compound & space group & system & functional & remark & result & experimental value \\
\hline
InAu$_{12}$Pd$_{3}$ & P4/mmm, #123 & neutral native gold interstitial (Au$_\text{i}$), supercell of 32 atoms & r²SCAN & - & DOS near E$_{F}$ (about ±0.4 eV) 0.284 states/eV per atom & - \\
Zr$_{2}$Be$_{17}$ & R-3m, #166 & - & r²SCAN & - & DOS near E$_{F}$ (about ±0.4 eV) 0.153 states/eV per atom & - \\
Ga$_{2}$MgCa & P4/mmm, #123 & aluminum-on-magnesium substitution (Al$_\text{Mg}$), 1 out of 8 & PBEsol+SOC & - & DOS near E$_{F}$ (about ±0.4 eV) 0.346 states/eV per atom & - \\
Rh$_{5}$Ba$_{2}$Ge$_{4}$ & Fmmm, #69 & - & HSE & - & DOS near E$_{F}$ (about ±0.4 eV) 0.343 states/eV per atom & - \\
Zr$_{7}$HfS$_{4}$ & Cmc2$_{1}$, #36 & far configuration & HSE & - & DOS near E$_{F}$ (about ±0.4 eV) 0.345 states/eV per atom & - \\
NiCoRuNb & Pmmm, #47 & neutral vacancy on the niobium sublattice (V$_\text{Nb}$), supercell of 32 atoms & GGA-PBEsol & - & DOS near E$_{F}$ (about ±0.4 eV) 1.087 states/eV per atom; spin polarization near E$_{F}$ -11.30 %; total magnetic moment per cell 8.995 μB; maximum site-projected spin moment 0.900 μB & - \\
BiAuSbF$_{12}$ & P1, #1 & - & rev-vdW-DF2 & - & DOS near E$_{F}$ (about ±0.4 eV) 0.177 states/eV per atom & - \\
InRh$_{4}$Ca$_{2}$Sb$_{3}$ & P-4m2, #115 & - & BEEF-vdW & - & DOS near E$_{F}$ (about ±0.4 eV) 0.594 states/eV per atom & - \\
TaHf$_{4}$Se$_{5}$Te$_{5}$ & P3m1, #156 & lanthanum-on-hafnium substitution (La$_\text{Hf}$) (site 4 of 4), 1 out of 12 & r2SCAN+D3(BJ) & - & DOS near E$_{F}$ (about ±0.4 eV) 0.280 states/eV per atom & - \\
TiNb$_{3}$Hf$_{3}$C$_{7}$ & Cm, #8 & neutral vacancy on the hafnium sublattice (V$_\text{Hf}$) (site 3 of 3), supercell of 42 atoms & GGA-PBEsol & - & DOS near E$_{F}$ (about ±0.4 eV) 0.293 states/eV per atom & - \\
Pd12Au3Sb & P4/mmm & neutral Au-on-Pd antisite (site 5 of 5), 32-atom cell & GAM & - & DOS near E$_{F}$ (about ±0.4 eV) 0.997 states/eV per atom & - \\
Zn$_{8}$Cu$_{4}$Ag & C2/m, #12 & - & r2SCAN+D4 & - & DOS near E$_{F}$ (about ±0.4 eV) 0.195 states/eV per atom & - \\
TiS & P63/mmc & Au substituting for Ti, 1 in 18 & r²SCAN & - & DOS near E$_{F}$ (about ±0.4 eV) 0.657 states/eV per atom & - \\
Sn$_{3}$Ge$_{2}$Si$_{7}$ & Cm, #8 & aluminum-on-tin substitution (Al$_\text{Sn}$) (next to 3 Si and 1 Sn), doped with 16.7% aluminum & MS-B86bl & - & DOS near E$_{F}$ (about ±0.4 eV) 0.111 states/eV per atom & - \\
SnPd$_{2}$Sr$_{5}$ & Fmmm, #69 & neutral native tin interstitial (Sn$_\text{i}$), supercell of 32 atoms & GGA-PBEsol & doubtful: a label or description may not fit the structure that was computed & DOS near E$_{F}$ (about ±0.4 eV) 0.551 states/eV per atom & - \\
Hf2WTiC4 & R3m & Se substituting for C (next to 3 Hf and 3 W), 1 in 16 & HISS & - & DOS near E$_{F}$ (about ±0.4 eV) 0.164 states/eV per atom & - \\
Ru$_{3}$HfSc$_{2}$ & P-3m1, #164 & palladium-on-ruthenium substitution (Pd$_\text{Ru}$) (next to 1 Hf and 7 Sc), 1 out of 18 & BEEF-vdW & - & DOS near E$_{F}$ (about ±0.4 eV) 0.574 states/eV per atom & - \\
Ti2Ir2CoCuAl2 & P-4m2 & neutral Cu-on-Ir antisite (site 2 of 2), 32-atom cell & r2SCAN+rVV10 & - & DOS near E$_{F}$ (about ±0.4 eV) 0.439 states/eV per atom; spin polarization near E$_{F}$ 29.83 %; total magnetic moment per cell 6.017 μB; maximum site-projected spin moment 1.524 μB & - \\
Hf4GeC2P & P-6m2 & Si substituting for C, 1 in 8 & HISS & - & DOS near E$_{F}$ (about ±0.4 eV) 0.252 states/eV per atom & - \\
Ti5Si3 & P63/mcm & - & rVV10 & - & DOS near E$_{F}$ (about ±0.4 eV) 0.727 states/eV per atom & - \\
PdAu2Ag5 & Pbam & - & r2SCAN-L & - & DOS near E$_{F}$ (about ±0.4 eV) 0.288 states/eV per atom & - \\
LaAg2Al3 & P6/mmm & Zr substituting for La, 1 in 9 & r2SCAN-L & - & DOS near E$_{F}$ (about ±0.4 eV) 0.314 states/eV per atom & - \\
Nb$_{4}$Mo$_{3}$TaHf$_{4}$ & I4mm, #107 & - & r²SCAN & - & DOS near E$_{F}$ (about ±0.4 eV) 1.184 states/eV per atom; formation energy referenced to the P4/nmm phases of HfTaNb and HfMoNb 10.38 meV per atom & - \\
CuPd$_{2}$Fe & P4/mmm, #123 & neutral oxygen interstitial (O$_\text{i}$), supercell of 32 atoms & r²SCAN & - & DOS near E$_{F}$ (about ±0.4 eV) 0.581 states/eV per atom; spin polarization near E$_{F}$ -53.04 %; total magnetic moment per cell 30.4 μB; maximum site-projected spin moment 3.353 μB & - \\
spinel MgV2O4 & Fd-3m & - & GGA-PBEsol & not the ground state & DOS near E$_{F}$ (about ±0.4 eV) 0.649 states/eV per atom; spin polarization near E$_{F}$ 72.25 %; maximum site-projected spin moment 1.495 μB & ordered moment 0.47 μB (for V, the component along c, at a low temperature, by neutron diffraction, on a single crystal) \\
Hf3FeCo2 & P-3m1 & neutral Hf-on-Fe antisite, 36-atom cell & r2SCAN+rVV10 & - & DOS near E$_{F}$ (about ±0.4 eV) 0.520 states/eV per atom; spin polarization near E$_{F}$ 40.65 %; total magnetic moment per cell 14.22 μB; maximum site-projected spin moment 1.342 μB & - \\
Co$_{2}$LaBP & I4mm, #107 & - & r2SCAN+SOC & - & DOS near E$_{F}$ (about ±0.4 eV) 0.566 states/eV per atom & - \\
Zr$_{4}$N$_{3}$ & P-1, #2 & molybdenum-on-zirconium substitution (Mo$_\text{Zr}$) (5-fold site), 1 out of 16 & optPBE-vdW & - & DOS near E$_{F}$ (about ±0.4 eV) 0.433 states/eV per atom & - \\
Ba3Au2Zn2P4 & P-3m1 & neutral Au vacancy, 33-atom cell & GGA-PBEsol & - & DOS near E$_{F}$ (about ±0.4 eV) 0.127 states/eV per atom & - \\
AlCuY & P31m, #157 & - & LDA (VWN) & - & DOS near E$_{F}$ (about ±0.4 eV) 0.597 states/eV per atom & - \\
Ga$_{2}$Pt$_{2}$Ca & P4/nmm, #129 & - & GGA-PBEsol & - & DOS near E$_{F}$ (about ±0.4 eV) 0.413 states/eV per atom & - \\
AlNdH$_{6}$ & R-3m, #166 & - & SCAN+rVV10 & - & DOS near E$_{F}$ (about ±0.4 eV) 0.355 states/eV per atom; spin polarization near E$_{F}$ 99.30 %; maximum site-projected spin moment 2.652 μB & - \\